Simulation summary

crystal	symmetry	case	method	result	measured
Ag2HgSnTe4	I-42m	-	HSE06+D3	magnetic moment per atom 0.00 μ_B/atom	-
Sm2SiO4Se	Pbcm	-	DFT-r2SCAN	Debye sound velocity 3.43 km/s; highest acoustic velocity v_max over all propagation directions 5.69 km/s; slowest speed of sound in any crystal direction 2.82 km/s; characteristic acoustic impedance of the polycrystalline material 36.3 MRayl; minimum lattice thermal conductivity at 300 K (Cahill model) 0.95 W/(m K)	-
Ba4ZrO6	R-3c	-	strained cells' levels (r2SCAN, without spin-orbit coupling)	hole deformation potential Ξh 1.7 eV	-
Cu2MgSiTeSe3	Cm, #8	-	AMSET without the carriers' screening of phonons (r2SCAN's bands fitted to HSE06's, with spin-orbit coupling)	μh (AMSET, 300 K) 96 cm2/V·s; maximum p-type power factor at 300 K from AMSET 9.6 μW/(cm K²); AMSET-predicted Seebeck coefficient α at nh = 10¹⁹ cm⁻³ and T = 300 K 257 uV/K; p-type zT_max at 300 K for an assumed κ_lat 0.17; hole drift mobility along the second-best axis at T = 300 K from AMSET 78 cm2/V·s; inverse hole lifetime due to polar phonons in the impurity-free crystal at 300 K 30.1 per ps	-
Cu2MgIn2S5	Cm, #8	-	DFT-HSE06	computed band gap 1.30 eV	-
Mn3GeC	Pm-3m, #221	-	DFT-r2SCAN	atomic volume 10.7 Å³/atom	Mn3GeC (I4/mcm): volume = 11.68 Å³/atom (diffraction)
Ru2Al3	I4/mmm, #139	-	DFT-r2SCAN	volumetric mass density 6.95 g/cm³; decomposition energy ΔEd (compound minus competing phases) -20 meV atom⁻¹; crystal binding energy relative to isolated atoms 5.44 eV atom⁻¹; DOS at the Fermi level 0.23 per eV per atom	-
InSnTe3	R-3, #148	-	r2SCAN+rVV10	shear modulus 13 GPa; Young's modulus 34 GPa	-
MgCdTe2	P-4m2, #115	-	DD-RSH-CAM with spin-orbit coupling	computed band gap 2.57 eV	-
CdSbS2Br	C2/m, #12	-	HSE06+D3	formation energy -0.61 eV atom⁻¹	-
Pr2HgO2	I4/mmm	-	DFT-r2SCAN	volumetric mass density 7.93 g/cm³; decomposition energy ΔEd (compound minus competing phases) 5 meV atom⁻¹; DOS at the Fermi level 0.29 per eV per atom	-
Co2Ru	Fd-3m, #227	-	DFT-r2SCAN	shear modulus 103 GPa; Young's modulus 270 GPa	-
DyMgPd (11-21)	P-62m, #189	-	DFT-r2SCAN	surface energy σ 1.09 J m-2	-
KYW2O8	C2/m, #12	-	DFT-HSE06	computed band gap 5.20 eV	KYW2O8 (C2/c): band gap = 4.3 eV (single crystal)
Li4CoTeO6	C2, #5	-	harmonic phonons (r2SCAN, with PBEsol+U's Born charges)	vibrational zero-point energy at the r²SCAN level 68.1 meV atom⁻¹; max. phonon freq. (r2SCAN) 715 cm^-1; softest cell-doubling zone-boundary phonon in r2SCAN (imaginary frequencies given as negative) 61 cm^-1; band-edge frequency ratio f_upper/f_lower of the first phononic bandgap calculated with r2SCAN (1 if no gap exists) 1; r2SCAN harmonic volumetric specific heat at 298 K 3.402 MJ/(m³·K)	-
Ta2VC3 (10-1)	C2/m, #12	-	DFT-r2SCAN	electron work function 3.76 eV	-
Cu2HgGeSeS3	Cm	temperature: 300	DFT-HSE06	lattice thermal conductivity (LTC) along the highest-LTC direction, HSE06-BTE, 300 K 2.23 W/(m K); average isotopically pure lattice thermal conductivity at 300 K (BTE, HSE06) 1.92 W/(m K); fraction of the scattering of heat-carrying phonons arising from four-phonon (4ph) processes in an HSE06 Boltzmann transport calculation at 300 K 22.6 %; phonon MFP at 50% of cumulative κL at 300 K from the HSE06 Boltzmann transport equation 87.8 nm; a-axis lattice thermal conductivity at 300 K (BTE, HSE06) 2.23 W/(m K); lattice contribution to the thermal conductivity along b at 300 K (Boltzmann transport, HSE06 hybrid functional) 2.12 W/(m K)	-
ilmenite-type ZnTiO3	R-3	-	G0W0 from r2SCAN, with spin-orbit coupling where it matters, averaged at 300 K, over all directions	average hole effective mass (G0W0) 1.60 m_0	-
ZnBeTe2	I-42d	temperature: 300	DFT-HSE06	lattice thermal cond. κ_latt ∥ c (T = 300 K, HSE06, Boltzmann eq.) 15.44 W/(m K)	-
InAsTe3	R3m, #160	-	r2SCAN+rVV10	volumetric mass density 6.37 g/cm³; decomposition energy ΔEd (compound minus competing phases) 42 meV atom⁻¹; crystal binding energy relative to isolated atoms 2.80 eV atom⁻¹	-
Y2Te2Se	P-3m1, #164	-	r2SCAN+rVV10	LTC in the direction of easiest heat flow at 300 K from the phonon Boltzmann equation at the r2SCAN level 3.66 W/(m K)	-
ZnBe2Se3	Imm2, #44	temperature: 300	DFT-r2SCAN	LTC in the direction of easiest heat flow at 300 K from the phonon Boltzmann equation at the r2SCAN level 28.78 W/(m K); average lattice thermal conductivity κL at 300 K without isotope scattering (Boltzmann transport equation, r2SCAN) 26.36 W/(m K); relative weight of four-phonon processes in the scattering of heat-conducting phonons at 300 K (r2SCAN Boltzmann transport) 6.4 %; phonon MFP at 50% of cumulative κL at 300 K from the Boltzmann transport equation with r2SCAN 172.7 nm; κL along a at 300 K (BTE, r2SCAN) 28.78 W/(m K); BTE-calculated b-direction phonon thermal conductivity κph at 300 K in r2SCAN 19.98 W/(m K)	-
Sr4Pt	Cmce, #64	-	r2SCAN+rVV10	B0 17 GPa	-
In4PbBi3	I4/mcm	-	r2SCAN+rVV10, for the best-conducting or the mean polarisation	lowest plasmon energy (best-conducting or mean polarization) 12.72 eV	-
CuBe2GaTe4	I-4, #82	temperature: 300, bands: hse06, carriers: holes, doping: 19	perturbation theory (r2SCAN)	ε∞ (AMSET input) 8.6	-
Na3Pd4Ge4	I-43m	-	DFT-r2SCAN	computed band gap 0.00 eV	-
D022 TiAl3	-	-	DFT-r2SCAN	average interband ε2 from 800 to 2500 nm 17.1; volume-normalized absorption cross-section of a small spherical particle in water, averaged over λ = 700–1350 nm 4.8 μm² per μm³; volume-normalized absorption cross-section of a small spherical particle in water, averaged over λ = 400–700 nm 8.7 μm² per μm³	-
Zr2SnGe3	Pmma, #51	-	DFT-r2SCAN	magnetic moment per atom 0.00 μ_B/atom	-
Bi2O2(TeO3)	Aem2, #39	gap: HSE06, wavelength: 633, thickness: 500	r2SCAN with independent particles and HSE06's gap, where absorption reaches 1 per μm	E(α = 1 μm⁻¹) 3.77 eV	-
Cu2MgSnS4	P-42m, #111	-	DFT-r2SCAN	formation energy -0.73 eV atom⁻¹	-
Ti6In2O (110)	C2/m, #12	-	DFT-r2SCAN	electron work function 4.26 eV	-
MnAl2Si	P42/mnm	-	Meep, on r2SCAN with the gap of HSE06	wire-grid polarizer extinction ratio at 365 nm 41.6 dB; optical transmission through the wire-grid polarizer (WGP) at 365 nm 61 %	-